Q: What does r2SCAN meta-GGA give for the (011) facet of monoclinic Ni$_3$IrGe$_4$ (Pm) (non-spin-polarized)?
A: The surface formation energy is 1.40 J/m^2.

Task: estimate the the study of doping limits (r2SCAN+rVV10, against HSE06's band edges) result for defect chalcopyrite zinc gallium selenide.
Answer: n-type doping limit below the CBM 0.52 eV, E$_{pin}$(p-type) − E$_{VBM}$ 0.64 eV and larger of the doping-limit offsets E$_C$ − E$_{lim}$(n) and E$_{lim}$(p) − E$_V$ 0.64 eV

Task: estimate the r2SCAN, without spin-orbit coupling, over all directions result for corundum-type Mg4Ta2O9 (P-3c1).
Answer: CBM effective mass 1.42 m_e

Task: estimate the HSE06 hybrid DFT result for triclinic Sr$_3$Ti$_6$SnO$_{16}$ (P1) (non-spin-polarized).
Answer: mass density 4.42 g/cm3

Q: What does r2SCAN meta-GGA give for Tb2Zr2O7 (Fd-3m)?
A: The mean atomic volume is 13.2 Å^3/atom.

Task: estimate the r2SCAN meta-GGA result for the (001) facet of orthorhombic TiTa$_6$W$_5$ (Immm) (remark: on the TiTa2W side of (001), C next to Ta, Ti and W, O to Ta and Ti).
Answer: r2SCAN energy of CO$_2$ fragments coadsorbed on neighboring sites -5.48 eV

Q: What does r2SCAN meta-GGA give for double perovskite Ba$_2$NiMoO$_6$ (Fm-3m)?
A: The net spin moment is 0.00 μ_B/atom.

Q: What does r2SCAN meta-GGA give for rhombohedral ZnHfO$_3$ (R-3)?
A: The net spin moment is 0.00 μ_B/atom.

Q: What does the study of a defect (r2SCAN+rVV10, against HSE06's band edges) give for an O interstitial defect in monoclinic Cu$_2$InGaTe$_2$Se$_2$ (C2)?
A: The formation energy of the defect with the Fermi level at mid-gap, under growth conditions that favour it is 1.81 eV and the formation energy of the interstitial with the Fermi level at midgap, referenced to the pure element is -0.91 eV.

Task: estimate the r2SCAN meta-GGA result for orthorhombic Mg$_2$MnGa$_3$ (Cmcm).
Answer: net spin moment 0.00 μ_B/atom

Q: What does r2SCAN meta-GGA give for orthorhombic ZrNbO$_4$F (P222$_1$)?
A: The enthalpy of formation is -3.34 eV per atom.

Task: estimate the r2SCAN meta-GGA result for monoclinic Ba$_8$Zn$_7$Pt(CO$_3$)$_8$F$_{16}$ (Pm).
Answer: mass density 5.19 g/cm3, energy above the convex hull of competing phases 34 meV atom⁻¹ and cohesive energy per atom 5.23 eV per atom

Q: What does RPBE give for the (001) facet of monoclinic Li$_2$Sn$_2$S$_3$ (C2/m)?
A: The RPBE adsorption energy of H is 1.11 eV.

Q: What does r2SCAN meta-GGA give for the (10-14) facet of rhombohedral YNi$_6$Ge$_4$ (R-3m)?
A: The WF is 4.25 eV.

Task: estimate the r2SCAN+rVV10 result for hexagonal Nd$_{10}$Bi$_3$Te$_3$ (P-62m).
Answer: shear modulus μ 34 GPa and Young's modulus 86 GPa

Q: What does HSE06+D3 give for orthorhombic Na$_2$PtSe$_2$ (Cmc2$_1$)?
A: The calculated band gap is 1.85 eV.

Q: What does r2SCAN meta-GGA give for SnB4O7 (Pmn21)?
A: The mass density is 4.44 g/cm3, the energy above the convex hull of competing phases is -1 meV atom⁻¹ and the cohesive energy per atom is 6.36 eV per atom.
In experiments on it, the density is 4.44 g/cm³ (β, calculated from X-ray cell).

Q: What does r2SCAN meta-GGA give for hexagonal CaAl$_3$ (P6$_3$/mmc)?
A: The shear modulus μ is 36 GPa and the Young's modulus is 92 GPa.

Q: What does HSE06 hybrid DFT give for triclinic IrP$_3$O$_9$ (P-1)?
A: The mean atomic volume is 14.4 Å^3/atom.

Task: estimate the r2SCAN meta-GGA result for orthorhombic Mg$_2$AsN$_3$ (Cmc2$_1$).
Answer: energy of the self-trapped hole level above the valence band maximum 0.90 eV and self-trapping energy of the hole polaron 0.106 eV

Q: What does r2SCAN+rVV10 give for triclinic TaVReS$_6$ (P1)?
A: The calculated band gap is 0.00 eV.

Q: What does HSE06 hybrid DFT give for orthorhombic Ba$_5$Nb$_2$O$_{10}$ (Cmc2$_1$)?
A: The calculated band gap is 4.36 eV.

Task: estimate the r2SCAN+U result for a neutral Mn vacancy in triclinic YMnW$_2$O$_8$ (P-1).
Answer: vacancy-induced change in total magnetic moment 3 μ_B

Q: What does r2SCAN meta-GGA give for Ca2MgSi2O7 (P-421m)?
A: The mean atomic volume is 12.7 Å^3/atom.
Measurements on it find a volume of 12.82 Å³/atom (348 K, diffraction).